Computed values

2H-aluminum nitride (+0.8% uniaxial strain along [0001]) was studied in r2SCAN, where its volume per atom equals 10.4 Å³/atom. Experimentally, unstrained AlN (P63mc) has a volume of 10.43 Å³/atom (diffraction).
Mg2STe (R3m, #160) was studied in RPBE (remark: without LO-TO splitting), where its highest Γ-point phonon frequency equals 325 cm^-1.
BaHg2As2 (I4/mmm) was studied in PET-OMat-S (machine-learned potential), where its volume per atom equals 28.3 Å³/atom.
NbTaTiC3 (Pm, #6) (+4.5% shear strain between [001] and [100]) was studied in r2SCAN, where its mean density of states in a window of roughly ±0.4 eV centred on EF equals 0.309 states/eV per atom, its E(ε) − E(0) equals 16.46 meV per atom and its shear stress τ equals 10.56 GPa.
Within GFN1-xTB (tight binding), GeSi5N8 (Pm, #6) (-1.5% biaxial strain in the (001) plane) is found to have a reciprocal of the direction-averaged inverse hole effective mass of 1.893 m_0, an E(ε) − E(0) of 5.249 meV per atom and an average in-plane stress (σxx + σyy)/2 (tensile > 0) of -4.929 GPa.
Fe2Mn (Fmmm, #69) (+3% shear strain between [001] and [100]) was studied in LAK, where its net spin moment equals 2.83 μB/atom.
WAg (Pm-3m) was studied in r2SCAN, where its volume per atom equals 16.3 Å³/atom.
Within LDA, Ag2Ni (I4/mmm, #139) (remark: doubtful) is found to have a mean density of states in a window of roughly ±0.2 eV centred on EF of 0.630 states/eV per atom.